When Mg4AsPN6 in Cm is calculated with r²SCAN, the unit-cell parameter a is 5.698 Å, the b-axis lattice constant is 9.825 Å, the unit-cell parameter c is 4.877 Å, the density ρ is 3.493 g/cm³, the avg. NN distance r_NN is 1.817 Å and the cell angle beta (conventional cell) is 90.18 degrees.
When Bi2O2Te in I4/mmm (+1% uniaxial strain along [001]) is calculated with r²SCAN, the unit-cell parameter a is 3.980 Å, the unit-cell parameter c is 12.92 Å, the density ρ is 9.372 g/cm³, the avg. NN distance r_NN is 2.563 Å, the minimum first-shell coordination distance d_min of Bi is 2.341 Å and the maximum first-shell bond length around bismuth is 2.341 Å. In experiments on unstrained Bi2O2Te (tetragonal layered, I4/mmm), a = 3.98, c = 12.7 Å.
We ran HSE on In3AlPAs3 in R3m, #160 (uniaxial strain ε = -1.5% along [1-100]) and found that its unit-cell parameter a is 4.164 Å, its unit-cell parameter c is 41.37 Å, its density ρ is 4.980 g/cm³, its avg. NN distance r_NN is 2.533 Å, its minimum first-shell coordination distance d_min of In is 2.550 Å and its maximum first-shell bond length around indium is 2.649 Å.
We ran r²SCAN on Ba5Se4Te in Immm, #71 and found that its unit-cell parameter a is 4.752 Å, its b-axis lattice constant is 6.749 Å, its unit-cell parameter c is 23.81 Å, its density ρ is 4.916 g/cm³ and its avg. NN distance r_NN is 3.326 Å.
We ran r²SCAN on MgZrNi2 in Immm, #71 and found that its unit-cell parameter a is 4.393 Å, its b-axis lattice constant is 4.394 Å, its unit-cell parameter c is 6.198 Å, its density ρ is 6.465 g/cm³, its avg. NN distance r_NN is 2.688 Å and its mean bond length at the Zr site for 8-fold coordination is 2.688 Å.
When GaAl3AsSb3 in R3m (-3% uniaxial strain along [1-100]) is calculated with r²SCAN, the unit-cell parameter a is 4.190 Å, the unit-cell parameter c is 42.09 Å, the density ρ is 4.511 g/cm³, the avg. NN distance r_NN is 2.564 Å, the minimum first-shell coordination distance d_min of Ga is 2.603 Å and the maximum first-shell bond length around gallium is 2.643 Å.
When Au2HPS4 in P1, #1 is calculated with r²SCAN, the unit-cell parameter a is 6.158 Å, the b-axis lattice constant is 6.171 Å, the unit-cell parameter c is 6.328 Å, the density ρ is 4.787 g/cm³, the avg. NN distance r_NN is 1.944 Å and the minimum first-shell coordination distance d_min of H is 1.351 Å.
We ran GGA-PBEsol on GdOF in P4/nmm and found that its unit-cell parameter a is 3.432 Å, its unit-cell parameter c is 6.116 Å, its density ρ is 8.862 g/cm³ and its avg. NN distance r_NN is 2.301 Å. When GdOF (phase not stated) is measured, the density is 7.67 g/cm³.